At the EAM (force field) level, L12 Pt3Ag shows a volume of 15.1 Å³/atom. As measured, it has a volume of 14.83 Å³/atom (diffraction). At the PET-OMAD-S+D3(BJ) (machine-learned potential) level, trigonal Zn2NCl (P3m1) shows an energy of formation of -0.34 eV/atom. At the r²SCAN+D3(BJ) level, a (100)-oriented orthorhombic Zr2SiGe surface (Pmn2_1) (11.5 Å film) shows a surface energy of 2.04 J/m2. According to DFT (PBE), a sheet of MoSe2 has a work function of 4.98 eV. At the DFT (PBEsol) level, a neutral Si vacancy in Co2NiRuSi8 (Fmmm) (24-atom cell) shows a density of states within about 0.4 eV of the Fermi level of 0.391 states/eV per atom. At the MACE-MPA-0 (machine-learned potential) level, tetragonal HfCo2Si2 (I4/mmm) shows a volume of 13.5 Å³/atom. According to rev-vdW-DF2, tetragonal Si5C2Ge3 (I-4m2) has a density of states within about 0.2 eV of the Fermi level of 0.116 states/eV per atom. According to AM05, a (11-20)-oriented trigonal SnGe2Se3 surface (P3m1) (6.0 Å film) (remark: doubtful: it includes the strain energy of another functional's geometry) has a surface energy of 0.39 J/m2. At the MACE-MPA-0 (machine-learned potential) level, monoclinic WTaGe2Si2 (Cm) shows an energy of formation of -0.20 eV/atom. At the DFT-LDA level, a (110)-oriented tetragonal Al2NiMn surface (P4/mmm) (7.8 Å film) shows a calculated band gap of 0.00 eV. At the DFT (PBEsol) level, substitutional niobium on the tin site in tetragonal SnSiO4 (P-42_1m) (1 in 4) shows a substitution energy of -2.39 eV. According to DFT-LDA, the (100) surface of Ca2Au2Pb (P4/mbm) (3.9 Å film) has a work function of 3.53 eV.